[vdW-DF3-opt2] wurtzite AsIn (No. 186), [11-20] axis strained uniaxially by +2%: volume per atom = 29.2 Å³/atom [observed: unstrained AsIn (F-43m): volume = 27.79 Å³/atom (diffraction)]
[DFT-PBEsol] SSn (No. 62): unit-cell edge length a = 11.12 angstrom, lattice parameter b = 3.985 angstrom, lattice constant c = 4.223 angstrom, density ρ = 5.349 g/cm^3, average nearest-neighbour interatomic distance = 2.626 angstrom, shortest S–X distance (X in the first shell) = 2.626 angstrom [observed: a = 11.32, b = 4.05, c = 4.242 Å (diffraction, on the paper's own axes), density = 5.08 g/cm³ (orthorhombic)]
[DFT (r2SCAN)] O6SSnSr (No. 149): formation energy = -1.75 eV atom⁻¹
[PET-OMAD-S+D3(BJ) (machine-learned potential)] AlGaIn2Se4 (No. 8) (remark: doubtful: it relaxed to a cell whose proportions differ from the given one's by over 8%): Voigt–Reuss–Hill shear modulus = 16.18 GPa, E_Hill = 41.29 GPa, Γ-point frequency of the computational cell's topmost phonon branch = 393.4 1/cm, formation energy referenced to the Cm phases of InAlSe2 and InGaSe2 = 0.419 meV/atom, Poisson's ratio (Voigt–Reuss–Hill average) = 0.276, v_L (polycrystal) = 3.051 km s⁻¹
[SCAN] Tl2ZnSiTe4 (I-42m) (remark: doubtful: it includes the strain energy of another functional's geometry): formation energy = -0.28 eV atom⁻¹
[DFT-PBEsol] LiNOTi (No. 187), constrained to the LiHfNO lattice: computed lowest direct bandgap = 0.518 eV
[DFT-PBEsol] BeCl3Rb (No. 36): total (electronic + ionic) dielectric constant = 5.7
[PET-OMat-S (machine-learned potential)] BaKNaSn (No. 216): formation energy = -0.29 eV atom⁻¹